DFT results

Calculations on RhCu2In intermetallic [Cmmm] with MACE-MPA-0 (machine-learned potential) yield an atomic volume of 15 A^3/atom.
Calculations on La2YAlO6 [R-3] with r²SCAN yield an atomic volume of 13 A^3/atom.
With SCAN, we obtain for AgCuAlGaTe4 [I-4] an atomic volume of 28 A^3/atom.
With HSE06, we obtain for MgCdGe2As4 [I-4] (external pressure of 1 GPa) an atomic volume of 25 A^3/atom.
With r²SCAN+D3(BJ)-ATM, we obtain for RbMgCl3 [Pm-3m] an atomic volume of 25 A^3/atom. When RbMgCl3 (P63/mmc) is measured, the volume is 25.54 Å³/atom (diffraction).
With PET-OMAD-S+D3(BJ) (machine-learned potential), we obtain for YScS3 (yttrium scandium sulfide) [C2/m] an atomic volume of 21 A^3/atom.
Calculations on EuCuCoP2 (europium copper cobalt phosphide) [I-4m2] with PBEsol yield an atomic volume of 14 A^3/atom.
Calculations on TeSe2 [R-3m] (+1% biaxial strain in the (0001) plane) with CHGNet 0.3.0+D3(BJ) (machine-learned potential) (remark: doubtful: it relaxed to a cell whose proportions differ from the given one's by over 8%) yield an atomic volume of 26 A^3/atom.
With PET-MAD-S 1.6 (machine-learned potential), we obtain for sodium hydrogen selenide [Ama2] an atomic volume of 25 A^3/atom.
Calculations on YScZnNi intermetallic [F-43m] with r²SCAN yield an atomic volume of 19 A^3/atom.
With MACE-MPA-0 (machine-learned potential), we obtain for Hf4PdZn intermetallic [Cmmm] an atomic volume of 20 A^3/atom.
With SevenNet-l3i5 (machine-learned potential), we obtain for Nb8Tl [Fmmm] an atomic volume of 19 A^3/atom.
With rVV10, we obtain for CaTlSeCl [R3m] an atomic volume of 30 A^3/atom.
Calculations on Lu2RuNi3 intermetallic [R-3m] with PBEsol yield an atomic volume of 15 A^3/atom.
Calculations on Ca2HgSSe2 [Cmc2_1] with PET-MAD-S 1.6 (machine-learned potential) yield an atomic volume of 30 A^3/atom.
With MS0, we obtain for Zr2CoGe [P21/m] an atomic volume of 18 A^3/atom.
With PBEsol, we obtain for Ni3Pb intermetallic [I4/mmm] an atomic volume of 13 A^3/atom.
With rMS-RPBEl, we obtain for CaYPt2 [Fm-3m] an atomic volume of 21 A^3/atom.
Calculations on BaZn2GeSn [I4mm] with optPBE-vdW yield an atomic volume of 25 A^3/atom.
Calculations on WMoSi2C4 [P3m1] (-1% uniaxial strain along [0001]) with r²SCAN yield an atomic volume of 11 A^3/atom.
Calculations on Cu3AsS4 [P-43m] (biaxially strained by +1.6% in the (001) plane) with PET-OMAD-S (machine-learned potential) yield an atomic volume of 18 A^3/atom. In experiments on unstrained Cu3AsS4 (Pmn21), the volume is 18.46 Å³/atom (diffraction).
Calculations on K2PbSb2 (potassium lead antimonide) [Ibam] with PBEsol yield an atomic volume of 41 A^3/atom.
Calculations on Ag2Ga2SeSTe2 [P1] with HSE06 yield an atomic volume of 27 A^3/atom.
Calculations on ordered Mg0.75Zn0.25O [Pmmm] (external pressure of 4 GPa) with PET-MAD-S 1.6 (machine-learned potential) yield an atomic volume of 9 A^3/atom.